Calculated properties

crystal; symmetry; case; theory; remark; volume per atom [Å³/atom]; measured
Ti2Al3Ag3; Pm, #6; -; PET-OMat-S (machine-learned potential); doubtful: the cells may differ in a second way, such as a distortion that only some of them made, so their differences needn't come from the stated change; 16.8; -
Ta2CN; Cmc21, #36; -; LDA; -; 10.7; -
Ca2Mn3As2O2; I-4m2; -; r²SCAN; -; 16.1; -
YAgSn; P-6m2, #187; -; GGA-PBEsol; -; 22.9; -
CaAuSi2; P63/mmc, #194; -; r²SCAN; -; 20.4; -
Nb4Cu3; P6/mmm, #191; -; MS-PBEl; -; 15.1; -
GeS; P3m1, #156; under biaxial strain of -1% in the (0001) plane; LDA; doubtful: it relaxed to a cell whose proportions differ from the given one's by over 8%; 20.4; unstrained GeS (Pnma): volume = 20.48 Å³/atom (diffraction)
ordered In0.25Ga0.75N; Cm, #8; -; r²SCAN; -; 12.4; -
V6WPt; I4/mmm, #139; -; r2SCAN-L; -; 13.8; -
ordered Cd0.25Zn0.75Se; Amm2, #38; -; AM05; -; 25.3; -
HgTlCl; P4/nmm, #129; -; r²SCAN; -; 30.4; -
Cu4SnSiS6; Cm; -; MS0; -; 18.7; -
TlYS2; R3m, #160; -; GGA-PBEsol; -; 25.2; -
Heusler YAg2In; -; -; HSE; -; 21.2; volume = 20.66 Å³/atom (diffraction)
AuB4; R-3m, #166; -; TM; -; 8.6; -
PtIrNi2Al4; Pmm2, #25; -; MS2; -; 12.8; -
InAlGa2P3As; Pm; -; r²SCAN; -; 22.2; -
alpha-V2O5; -; -; GGA-PBEsol; -; 12.7; volume = 12.80 Å³/atom (292 K, diffraction)
27R-SiC; -; -1.5% uniaxial deformation along [1-100]; SOGGA; -; 10.2; unstrained SiC (27-layer polytype, R3m): volume = 10.34 Å³/atom (diffraction)
Ti2Ga; I4/mmm; -; GGA-PBEsol; -; 15.8; Ti2Ga (P63/mmc): volume = 16.15 Å³/atom (diffraction)
γ′-Ni3Al; Pm-3m, #221; under biaxial strain of +0.8% in the (001) plane; MACE-MPA-0 (machine-learned potential); -; 11.3; -
KRhF6; R-3; -; r²SCAN; doubtful: two programs disagree under PBEsol; 16.3; -
Bi4As2SeS3; Cm; -; PBEsol0; -; 25.4; -
ordered MgS0.5Te0.5; R-3m, #166; -; r²SCAN; -; 21.8; -
Ni3PdZn4As4; P-43m; -; MACE-MPA-0 (machine-learned potential); -; 16.1; -
NaICl2; P63/mmc, #194; -; WC; -; 32.6; -
NaInSe2; R-3m, #166; -; PBEsol+D3(BJ); -; 22.5; volume = 23.79 Å³/atom (diffraction)
Ir2PtNi; I-4m2, #119; under biaxial strain of +0.75% in the (001) plane; r²SCAN; -; 13.7; -
Ti2W2N3; I4/mmm, #139; -; HSEsol; -; 10.3; -
θ-TaN; -; under biaxial strain of -1.5% in the (10-10) plane; MS-B86bl; -; 10.5; unstrained TaN (P-6m2): volume = 10.78 Å³/atom (diffraction)
CuTe2; Pnnm, #58; -; HSE; -; 25.1; -
Th2NAsO; P3m1; +0.5% biaxial strain in the (0001) plane; r2SCAN+D3(BJ)-ATM; -; 19.9; -